DFT results

silicon (Si) by Tersoff (force field) -> shear modulus (Hill average) 51.68 GPa, Young's modulus (Hill average) 131.8 GPa, elastic constant C11 142.5 GPa, elastic constant C12 75.40 GPa, elastic constant C44 69.02 GPa, Poisson's ratio (Hill average) 0.275; vs experiment: shear modulus 66.2 GPa, Young's modulus 162 GPa, C11 167 GPa, C12 64 GPa (cubic, single crystal, 298 K, adiabatic), C44 79.62 GPa (single crystal, 300 K), Poisson's ratio 0.27 (diamond, single crystal, 300 K)
hafnium palladium aluminum chloride Hf2Pd3AlCl2 (I-4m2, no. 119) by optB88-vdW (remark: doubtful: it includes the strain energy of another functional's geometry) -> formation energy -0.97 eV/atom
aluminum antimonide (AlSb) by PBE+D3(BJ) -> hole mass (harmonic mean over directions) 0.181 m_e; vs experiment: hole mass 0.4 m_e
titanium platinum silicide TiPtSi2 (Pmn2_1, no. 31) by PBE -> density of states within about 0.2 eV of the Fermi level 0.433 states/eV per atom
vanadium niobium nitride VNbN2 (P-6m2, no. 187), +3% biaxial strain in the (11-20) plane by PBEsol -> density of states at the Fermi level 0.290 states/eV per atom, mean Fermi velocity 3.001 10⁵ m/s
platinum molybdenum telluride PtMoTe4 (P-6m2, no. 187), +1% biaxial strain in the (0001) plane by rev-vdW-DF2 -> lattice constant a 3.685 Å, lattice constant c 13.12 Å, density 8.626 g/cm³, mean distance to the nearest neighbour 2.738 Å, shortest distance from Pt to its first shell of neighbours 2.713 Å, longest distance from Pt to its first shell of neighbours 2.713 Å
GeC, sheet, -0.8% uniaxial strain along a shortest lattice vector by HSEsol -> calculated smallest direct gap 2.867 eV
ordered PbZr0.5Ti0.5O3 (P4/mmm, no. 123) by PBE -> hole mass (harmonic mean over directions) 0.467 m_e
strontium zirconate (SrZrO3) (Imma, no. 74) by PBE -> formation energy -3.32 eV/atom; vs experiment: SrZrO3 (Pnma): formation enthalpy -1767.3 kJ/mol, or -3.6634 eV/atom (298 K)
Co-Ti compound CoTi (Pm-3m, no. 221), at 6 GPa by CHGNet 0.3.0 (machine-learned potential) -> volume 12.8 Å³/atom
sodium peroxide (NaO) (P-62m, no. 189), -0.8% biaxial strain in the (11-20) plane by PBE -> energy relative to the unstrained cell 0.703 meV/atom, mean in-plane stress, positive in tension -0.864 GPa
cadmium mercury zinc telluride CdHg2Zn3Te6 (Cm, no. 8) by PBEsol -> formation energy -0.29 eV/atom